DFT results

[r²SCAN+rVV10] monoclinic CaSnCl4 (C2/m, #12), +1.2% biaxial strain in the (100) plane: volume = 28.7 Å³ per atom
[r2SCAN meta-GGA] monoclinic K5AuCl4 (C2/m, #12): volume = 32.2 Å³ per atom
[DFT (PBEsol)] triclinic In2AlGaSe6 (P1, #1): volume = 26.5 Å³ per atom
[PET-OMat-S (machine-learned potential)] tetragonal SiGe7 (P-4m2, #115), at 3 GPa: volume = 22.4 Å³ per atom
[HSE06 hybrid DFT] tetragonal LiAlSiS4 (I-4, #82): volume = 21.3 Å³ per atom
[r2SCAN meta-GGA] Bi (Pnma) (remark: doubtful): volume = 34.5 Å³ per atom; vs experiment: Bi (R-3m): volume = 35.07 Å³/atom (78 K, diffraction)
[PET-OMat-S (machine-learned potential)] hexagonal PtIr3Ge2 (P-6m2, #187): volume = 15.0 Å³ per atom
[DFT (PBEsol)] rhombohedral Ga7NP3As3 (R3m, #160), at 4.5 GPa: volume = 19.0 Å³ per atom